Simulation summary

According to r²SCAN, LaRu4Sb12 in Im-3 has a bulk modulus B0 of 101 GPa. In experiments on LaRu4Sb12 (Im-3), the bulk modulus is 98 GPa.
According to BLYP, perovskite SnCaO3 has a bulk modulus B0 of 133 GPa. In experiments on it, the bulk modulus is 163 GPa (high-pressure diffraction).
According to PET-MAD, Reuss's bound at 300 K, on a structure that the potential relaxed and DFT didn't, MnP-type NiSi in Pnma has a bulk modulus B0 of 158 GPa. Measurements on NiSi (Pnma) find a bulk modulus of 165 GPa (powder, 300 K, synchrotron X-ray diffraction in a diamond anvil cell).
According to r2SCANh, rutile MnF2 in P4_2/mnm has a bulk modulus B0 of 99 GPa. As measured, it has a bulk modulus of 86 GPa.